{"formula": "SiC (carborundum)", "sg": "P3m1, no. 156", "experimental value": "SiC (24-layer polytype, R3m): volume = 10.37 Å³/atom (diffraction)", "xc": "DFT-PBEsol", "volume [Å³ per atom]": 10.4}
{"formula": "GaAl2", "sg": "P-3m1", "xc": "DFT-PBEsol", "formation energy [eV per atom]": 0.00}
{"formula": "PbGe5C2", "sg": "P3m1, no. 156", "xc": "DFT (r2SCAN)", "density of states within about 0.2 eV of the Fermi level [states/eV per atom]": 0.331}
{"formula": "CdHgTe2", "sg": "P3m1, no. 156", "case": "-1% strain applied along the [11-20] axis", "xc": "Stillinger-Weber (force field)", "lowest optical phonon at the zone centre (negative if imaginary) [cm⁻¹]": 45.18}
{"formula": "Hg2SeS", "sg": "P-4m2, no. 115", "case": "(100) biaxial strain, ε = -2.4%", "xc": "DFT (LDA)", "lowest optical phonon at the zone centre (negative if imaginary) [cm⁻¹]": 17.77}
{"formula": "Pb5STe4", "sg": "I4/mmm, no. 139", "case": "(001) biaxial strain, ε = -1.5%", "xc": "PET-OMat-S (machine-learned potential)", "energy relative to the unstrained cell [meV/atom]": 5.208, "mean in-plane stress, positive in tension [GPa]": -1.706}
{"formula": "SnGeSe2", "case": "2D sheet", "xc": "DFT-PBEsol", "remark": "doubtful: it includes the strain energy of another functional's geometry", "formation energy [eV per atom]": -0.24}
{"formula": "ScAlN2", "sg": "Cm", "xc": "LAK", "hole mass (harmonic mean over directions) [m_e]": 1.283}
{"formula": "MnP-type nickel monogermanide", "case": "+2.25% shear, axes [010] and [001]", "xc": "RPBE", "density of states within about 0.2 eV of the Fermi level [states/eV per atom]": 0.296}
{"formula": "half-Heusler TbNiSb", "sg": "F-43m, no. 216", "xc": "MACE-MPA-0 (machine-learned potential)", "remark": "without LO-TO splitting", "highest zone-center phonon frequency [cm⁻¹]": 168}
{"formula": "NdMn6Pb6", "sg": "Immm, no. 71", "xc": "DFT-PBE", "volume [Å³ per atom]": 21.5}
{"formula": "Sn2Ge3Si7", "sg": "Cm", "case": "+1.5% uniaxial strain along [001]", "xc": "DFT (r2SCAN)", "density of states within about 0.4 eV of the Fermi level [states/eV per atom]": 0.163, "energy relative to the unstrained cell [meV/atom]": 2.418, "uniaxial stress, positive in tension [GPa]": 2.303}